Calculated properties

layered TiLiO2 in R-3m, no. 166, in the unit cell of LiMoO2 by DFT-PBEsol → density of states within about 0.2 eV of the Fermi level 0.304 states/eV per atom, mean Fermi velocity 4.808 10⁵ m/s
Hf2BiLiO6 in I-42m, no. 121 by DFT-PBEsol → density 8.676 g/cm³, mean distance to the nearest neighbour 2.139 Å, lattice constant a 5.596 Å, lattice constant c 8.177 Å, mean distance from the Li site to its 8 nearest neighbours 2.676 Å
PdCo2Fe in P4mm, no. 99 by PW91 → magnetic moment 1.66 μB per atom
Ni2CuSr2O5 in Cmmm, no. 65 by PBE+U → lattice constant a 3.954 Å, lattice constant b 19.39 Å, lattice constant c 3.517 Å
GaAl4P5 in Imm2 by WC → volume 20.5 Å³ per atom
α-cristobalite GeO2 in P41212 by PET-OMat-S (machine-learned potential) → volume 15.7 Å³ per atom; vs observed: GeO2 (P42/mnm): volume 9.20 Å³/atom (diffraction)
Sn3ZrS6Te2 in Cm, no. 8, +3.6% biaxial strain parallel to (001) by DFT-r2SCAN → density of states within about 0.4 eV of the Fermi level 0.196 states/eV per atom
Ga3InSb4 in Amm2, no. 38 by SevenNet-0 (machine-learned potential) → lowest optical phonon at the zone centre (negative if imaginary) 41.59 cm⁻¹
BAs in F-43m, on the lattice of BP by DFT-r2SCAN → electron effective mass 0.28 electron masses
VTiO4 in Pc, no. 7 by DFT (LDA) (remark: doubtful: it includes the strain energy of another functional's geometry) → formation energy -3.03 eV per atom
InGaPSb in Pmm2, no. 25, +1% biaxial strain parallel to (001) by DFT-PBE → longest distance from Ga to its first shell of neighbours 2.667 Å, strain normal to the (001) plane -0.922 %
WSeTe in P-6m2, no. 187, -0.5% biaxial strain parallel to (0001) by HSE06@PBE (remark: doubtful: the step to a band edge, which was taken from another method's bands, may not hold here) → computed band gap 1.20 eV